At the PBE level, ordered Hf0.25Ti0.75O2 (space group Immm, no. 71) shows a unit-cell edge length a of 6.075 Å, a b lattice parameter of 6.622 Å, a unit-cell edge length c of 6.672 Å, a calculated density of 5.569 g/cm³ and a ⟨dNN⟩ of 1.975 Å.
At the LDA level, NbTiN2 (space group P3m1, no. 156) shows a unit-cell edge length a of 3.145 Å, a unit-cell edge length c of 5.653 Å, a calculated density of 5.787 g/cm³ and a ⟨dNN⟩ of 1.945 Å.
According to PBE, Zr2LaKO6 (space group Pmm2, no. 25) has a unit-cell edge length a of 4.136 Å, a b lattice parameter of 8.369 Å, a unit-cell edge length c of 4.190 Å, a calculated density of 5.225 g/cm³ and a ⟨dNN⟩ of 2.193 Å.
According to PBEsol, MoNb2ZrN4 (space group P2/m, no. 10) has a unit-cell edge length a of 5.058 Å, a b lattice parameter of 2.929 Å, a unit-cell edge length c of 5.797 Å, a calculated density of 8.294 g/cm³, a ⟨dNN⟩ of 2.198 Å and an interaxial angle β in the conventional cell of 90.14 deg.
At the PBEsol level, M'-type TaYO4 (-1.2% equibiaxial strain in (010)) shows a unit-cell edge length a of 5.044 Å, a b lattice parameter of 5.486 Å, a unit-cell edge length c of 5.223 Å, a calculated density of 7.726 g/cm³, a ⟨dNN⟩ of 1.969 Å and a shortest Ta–neighbor distance in the first coordination shell of 1.872 Å. Experimentally, TaYO4 (M' monoclinic, P2/c) has a density of 7.55 g/cm³ (lightly doped phosphor). Experimentally, TaYO4 (P2/c) has a = 5.109, c = 5.296 Å (powder, synchrotron X-ray diffraction, on the paper's own axes).
At the LDA level, SnNiCu2 (space group Pm, no. 6) shows a unit-cell edge length a of 4.608 Å, a b lattice parameter of 4.224 Å, a unit-cell edge length c of 5.265 Å, a calculated density of 9.869 g/cm³, a ⟨dNN⟩ of 2.548 Å and an interaxial angle β in the conventional cell of 90.47 deg.
At the PBE level, δ-Ni2Al3 shows a unit-cell edge length a of 4.042 Å, a unit-cell edge length c of 4.906 Å, a calculated density of 4.745 g/cm³ and a ⟨dNN⟩ of 2.445 Å. In the lab, it shows a = 4.036, c = 4.901 Å (hexagonal) and a density of 4.9 g/cm³.
According to PBE, ordered In0.25Ga0.5Al0.25As (space group R3m, no. 160) has a unit-cell edge length a of 4.138 Å, a unit-cell edge length c of 40.64 Å, a calculated density of 4.802 g/cm³, a ⟨dNN⟩ of 2.505 Å, a shortest Al–neighbor distance in the first coordination shell of 2.468 Å and a largest Al–ligand distance in the first coordination shell of 2.513 Å.
At the PBE level, ordered Ga0.2Al0.8P0.2As0.8 (space group R3m, no. 160) (+1% equibiaxial strain in (0001)) shows a unit-cell edge length a of 4.062 Å, a unit-cell edge length c of 49.00 Å, a calculated density of 3.617 g/cm³, a ⟨dNN⟩ of 2.461 Å, a shortest As–neighbor distance in the first coordination shell of 2.479 Å and a largest As–ligand distance in the first coordination shell of 2.489 Å.
According to PBEsol, WSiC2 (space group P63mc) (-2% biaxial strain in the (11-20) plane) has a unit-cell edge length a of 3.049 Å, a unit-cell edge length c of 11.00 Å, a calculated density of 8.698 g/cm³, a ⟨dNN⟩ of 1.907 Å, a shortest Si–neighbor distance in the first coordination shell of 1.849 Å and a largest Si–ligand distance in the first coordination shell of 1.911 Å.
At the PBE level, BiNaSeTe (space group R3m, no. 160) shows a unit-cell edge length a of 4.366 Å, a unit-cell edge length c of 22.21 Å, a calculated density of 5.959 g/cm³ and a ⟨dNN⟩ of 3.053 Å.
According to PBE, w-BN (+1.5% equibiaxial strain in (0001)) has a unit-cell edge length a of 2.593 Å, a unit-cell edge length c of 4.217 Å, a calculated density of 3.358 g/cm³, a ⟨dNN⟩ of 1.581 Å, a shortest N–neighbor distance in the first coordination shell of 1.581 Å and a largest N–ligand distance in the first coordination shell of 1.587 Å. Experiment gives unstrained BN (wurtzite, P63mc) a = 2.553, c = 4.228 Å (XRD) and a density of 3.48 g/cm³ (300 K).
According to PBEsol, CaZrTa2O8 (space group C2) (-0.5% biaxial strain in the (100) plane) has a unit-cell edge length a of 6.817 Å, a b lattice parameter of 10.68 Å, a unit-cell edge length c of 4.969 Å, a calculated density of 7.471 g/cm³, a ⟨dNN⟩ of 1.959 Å and a shortest Zr–neighbor distance in the first coordination shell of 2.139 Å.
According to r2SCAN, NbZrHfVO8 (space group I-4, no. 82) (under 3 GPa pressure) has a unit-cell edge length a of 4.977 Å, a unit-cell edge length c of 10.30 Å, a calculated density of 7.049 g/cm³, a ⟨dNN⟩ of 1.950 Å, a shortest O–neighbor distance in the first coordination shell of 1.889 Å and a largest O–ligand distance in the first coordination shell of 2.260 Å.
According to PBEsol, Ti2CoCu (space group P4/mmm) has a unit-cell edge length a of 4.250 Å, a unit-cell edge length c of 2.940 Å, a calculated density of 6.825 g/cm³, a ⟨dNN⟩ of 2.584 Å, a shortest Ti–neighbor distance in the first coordination shell of 2.584 Å and a largest Ti–ligand distance in the first coordination shell of 2.584 Å.
According to PBEsol, Ta3CN2 (space group Imm2, no. 44) (ordered Imm2 structure with 50% unlike-atom pairs) has a unit-cell edge length a of 2.961 Å, a b lattice parameter of 5.722 Å, a unit-cell edge length c of 15.37 Å, a calculated density of 14.87 g/cm³ and a ⟨dNN⟩ of 2.215 Å.